First-principles data

[MACE-MPA-0 (machine-learned potential)] TiWC (No. 156): elastic constant C44 = 85.81 GPa, Poisson's ratio (Hill average) = 0.315, longitudinal speed of sound in a polycrystal = 6.136 km/s, transverse speed of sound in a polycrystal = 3.190 km/s, elastic Debye temperature = 459.4 K
[PET-OMat-S (machine-learned potential)] GeBiSbTe4 (C2/m), -1% biaxial strain in the (001) plane: energy relative to the unstrained cell = 0.908 meV/atom, mean in-plane stress, positive in tension = -0.465 GPa
[PET-OMAD-S+D3(BJ) (machine-learned potential)] GaAl4As5 (No. 82): shear modulus (Hill average) = 36.51 GPa, Young's modulus (Hill average) = 93.60 GPa
[PET-OMat-S (machine-learned potential)] Pb2MnZnO4 (No. 123) (remark: not the ground state): volume = 16.7 Å³ per atom
[GGA-PBE] wurtzite GaP (P63mc): elastic constant C13 = 29.44 GPa, elastic constant C33 = 174.1 GPa, elastic constant C44 = 41.57 GPa, Poisson's ratio (Hill average) = 0.227, Vickers hardness (empirical estimate) = 7.632 GPa, longitudinal speed of sound in a polycrystal = 5.977 km/s [expt.: GaP (F-43m): Poisson's ratio = 0.31 (single crystal), Knoop hardness = 8.34 GPa, longitudinal speed of sound = 6.32 km/s (298 K)]
[r²SCAN+D4] t-Te (remark: without LO-TO splitting): highest zone-center phonon frequency = 139 cm⁻¹ [expt.: highest zone-centre phonon = 141.1 cm⁻¹ (hexagonal (trigonal) tellurium, Raman)]
[PET-OMAD-S (machine-learned potential)] antiperovskite Cr3GaN (Pm-3m): volume = 10.8 Å³ per atom
[HSE] SnTiO3 (No. 74): theoretical smallest direct gap = 1.542 eV
[GGA-PBEsol] perovskite-type GdRh3B, -3.6% uniaxial strain along [001]: volume = 14.2 Å³ per atom [expt.: unstrained GdRh3B (Pm-3m): volume = 14.64 Å³/atom (diffraction)]
[SCAN] BaCaTi2O6 (No. 99) (remark: doubtful: it includes the strain energy of another functional's geometry): formation energy = -3.45 eV per atom
[HSE06@PBE] HfSe2, sheet: electron affinity = 4.60 eV
[WC] LiFeH4 (Cmmm): volume = 7.3 Å³ per atom
[GGA-PBEsol] Ge2SSe, ultrathin sheet: lattice constant a = 3.846 Å, lattice constant b = 4.063 Å, mean distance to the nearest neighbour = 2.440 Å, height between the outermost atoms = 2.488 Å
[GGA-PBE] Li2VNbO6 (No. 146): formation energy = -2.43 eV per atom
[HSE06@PBE] MoSe2, ultrathin sheet: theoretical band gap = 1.98 eV
[GGA-PBEsol] Ba2ZnN2 (No. 139), -3% biaxial strain in the (100) plane: theoretical smallest direct gap = 0.236 eV
[LAK] CaAl2HfO6 (No. 123): volume = 9.8 Å³ per atom
[rev-vdW-DF2] MoReSn2S8 (No. 25), -0.5% uniaxial strain along [001]: longest distance from Re to its first shell of neighbours = 2.412 Å, mean transverse strain = 0.094 %
[PET-MAD-S 1.6 (machine-learned potential)] SnGe7 (R3), +1.2% biaxial strain in the (0001) plane: volume = 22.6 Å³ per atom
[r²SCAN] In2GaPSb2 (No. 119): formation energy = -0.25 eV per atom
[PBE+D3(BJ)] CuInO2 (P4mm), at 12 GPa: density of states within about 0.2 eV of the Fermi level = 0.258 states/eV per atom, mean Fermi velocity = 6.204 10⁵ m/s
[WC] paraelectric SnPS3, +0.75% biaxial strain in the (001) plane (remark: doubtful: it includes the strain energy of another functional's geometry): energy relative to the unstrained cell = 2.279 meV/atom
[GGA-PBEsol] VPtTe4 (P2/m), +2.4% biaxial strain in the (001) plane: net magnetic moment = 0.27 μB per atom
[optB88-vdW] NbSSe (R3m): density of states within about 0.2 eV of the Fermi level = 0.950 states/eV per atom, mean Fermi velocity = 2.106 10⁵ m/s